First-principles data

PET-OMAD-S (machine-learned potential) gives ZnHg3Se2Te2 (Cm) an average volume per atom of 29.9 Å^3/atom.
SevenNet-0 (machine-learned potential) predicts that Pb3SnPdFe (C2) has an average volume per atom of 23.0 Å^3/atom.
In the lab, InMnNi2 (Fm-3m) shows a volume of 13.96 Å³/atom (diffraction). PBEsol gives Heusler InMnNi2 an average volume per atom of 13.2 Å^3/atom.
SevenNet-0 (machine-learned potential) gives NiCoFe (I4mm) (remark: doubtful: it relaxed to a cell whose proportions differ from the given one's by over 8%) an average volume per atom of 10.9 Å^3/atom.
rVV10 gives AlCrO2Cl2 (Pmm2) an average volume per atom of 15.6 Å^3/atom.
PBEsol gives Ge2BiSbTeSe4 (Cm) an average volume per atom of 26.6 Å^3/atom.
PBE gives Te4Se5 (P1) an average volume per atom of 31.6 Å^3/atom.
PBE gives InTl (Imma) an average volume per atom of 28.9 Å^3/atom.
Measurements on CrSb (P63/mmc) find a volume of 19.88 Å³/atom (diffraction). LDA predicts that NiAs-type CrSb (P63/mmc) has an average volume per atom of 18.5 Å^3/atom.
PBEsol gives ordered Na0.5Li0.5Cl (P4/mmm) an average volume per atom of 19.8 Å^3/atom.
r2SCAN gives Sr2HfZrO6 (I4/m) an average volume per atom of 13.8 Å^3/atom.
PW91 predicts that GaIn2Sb3 (Imm2) has an average volume per atom of 34.6 Å^3/atom.